EuIn2P2 (P63/mmc): theory against experiment

Net moment. In the lab it is 1.408 μB (saturation moment per atom, hexagonal layered Zintl phase, single crystal, magnetization). Calculations give 1.4 μB/atom with r2SCAN+rVV10.

Density. In the lab it is 5.799 g/cm³ (hexagonal, single crystal, 90 K, X-ray density from lattice parameters). Calculations give 5.84 g/cm³ with r2SCAN+rVV10.

Volume. Experiment gives 25.40 Å³/atom (90 K, diffraction). Calculations give 25.24 Å³/atom with r2SCAN+rVV10.